| formula | symmetry | system | expt. | theory | remark | result |
|---|---|---|---|---|---|---|
| RhOSe | C2/c | - | - | r2SCAN+rVV10 | the magnetic order is undecided | magnetic moment 0.1 μB per atom |
| Al$_3$BC$_3$ | P6$_3$/mmc | (20$\bar{2}$1) surface | - | r²SCAN | may be polar | surface energy 2.0 J/m² |
| MgGa$_2$SiAs$_4$ | P$\bar{4}$2m | - | - | r2SCAN+rVV10 | - | shear modulus 37 GPa; Young's modulus 95 GPa |
| LaHfSbO$_5$ | P2$_1$/c | - | - | r2SCAN+rVV10 | - | density 7.20 g/cm³; energy above competing phases 32 meV/atom; cohesive energy 6.61 eV/atom |
| titanium niobium nitride Ti$_4$Nb$_2$N$_7$ | P$\bar{4}$m2 | - | - | r²SCAN | - | magnetic moment 0.0 μB per atom |
| BSe$_2$ | Pnma | - | - | diffusion Monte Carlo on cohesion (with LDA's fixed nodes, against r2SCAN) | - | correction by diffusion Monte Carlo to the cohesive energy -0.02 eV per atom |
| NiAs-type BaO | P63/mmc | - | BaO (Fm-3m): density = 5.992 g/cm³, cohesive energy = 5.04 eV per atom (with the zero-point motion left in, extrapolated to 0 K, from enthalpies of formation and atomisation) | r²SCAN | - | density 6.20 g/cm³; cohesive energy 5.18 eV/atom |
| CoSi | P21/c | (011) surface, no spin | - | r²SCAN | - | surface energy 2.0 J/m² |
| barium yttrium sulfide Ba$_2$Y$_2$S$_5$ | P2$_1$/m | - | - | HSE | - | calculated least direct gap 2.38 eV; density 4.10 g/cm³ |
| magnesium manganese fluoride MgMn$_2$F$_6$ | P4$_2$/mnm | - | - | r2SCAN+U | - | magnetic moment 0.0 μB per atom |
| sodium molybdenum oxide NaMo$_4$O$_{12}$ | I$\bar{4}$2m | - | - | r2SCAN+U | - | formation energy -2.0 eV per atom |
| Al$_5$As$_4$P | C2 | - | - | r2SCAN+rVV10 | - | volume 22 Å³ per atom |